The (001) surface of Li2In4GaAlSb4Te4 [P-42m] was studied in r2SCAN+rVV10 (remark: may be polar), where its surface energy equals 0.66 J/m².
L21 SnNbNi2 was studied in r2SCAN+rVV10, where its formation energy equals -0.22 eV per atom.
Tb4Ba3O9 [R32, No. 155] was studied in DFT (r2SCAN), where its bulk modulus equals 112 GPa.
Within DFT (r2SCAN), ZrSi [Cmmm] is found to have a volume of 18.0 Å³ per atom. In the lab, ZrSi (Cmcm) shows a volume of 17.49 Å³/atom (diffraction).
Within G0W0 from r2SCAN, TaMoCN [Pmm2] (start: r²SCAN) is found to have a quasiparticle weight Z at the Fermi level by G0W0 from r2SCAN of 0.73, a narrowing of the bands at the Fermi level by G0W0 from r2SCAN of -6 % and an occupied bandwidth by G0W0 from r2SCAN of 8.64 eV.
Within DFT (r2SCAN), AlBe3CuO5 [P6_3mc, No. 186] is found to have a net magnetic moment of 0.00 μB per atom.
Within DFT (r2SCAN), TiMo2In2C2 [P3m1] is found to have a volume of 14.8 Å³ per atom.
Within DFT (r2SCAN), the (031) face of Cu2SrGeSe4 [Ama2, No. 40] (remark: may be polar) is found to have a surface energy of 0.47 J/m².
Within r2SCAN+rVV10, AlGe2Se [P-3m1, No. 164] is found to have a formation energy of -0.42 eV per atom.
Within DFT (r2SCAN), the (113) face of AlRu6Ti3Si2 [Fddd, No. 70] is found to have a surface energy of 2.98 J/m².
Y7Cu16TiO32 [P1] was studied in hybrid DFT (HSE06), where its formation energy equals -1.70 eV per atom.
The (111) face of SnPd6La [Fm-3m, No. 225] was studied in RPBE, where its adsorption energy of H by RPBE equals -0.50 eV, its adsorption energy of OH by RPBE equals -0.56 eV and its adsorption energy of H less that of OH by RPBE equals 0.06 eV.